Computed values

With DFT-PBEsol, we obtain for magnesium sulfide (P4$_{2}$/mnm, No. 136) (remark: without LO-TO splitting) a highest-frequency Γ mode without LO–TO splitting of 364 cm^-1. In experiments on MgS (Fm-3m), the highest zone-centre phonon is 240 cm⁻¹ (infrared spectroscopy).
With Stillinger-Weber (force field), we obtain for ordered Cd$_{0.75}$Hg$_{0.25}$S$_{0.75}$Se$_{0.25}$ (Pm, No. 6) a volume per atom of 25.6 Å³ per atom.
With DFT-r2SCAN, we obtain for argutite (germania) (under uniaxial strain of -1% in the [110] direction) a calculated band gap of 2.58 eV. Measurements on unstrained GeO2 (rutile, P42/mnm) find a band gap of 4.6 eV.
With DFT-HSE06, we obtain for Ca3BN3 (P4/mmm) a calculated band gap of 1.42 eV.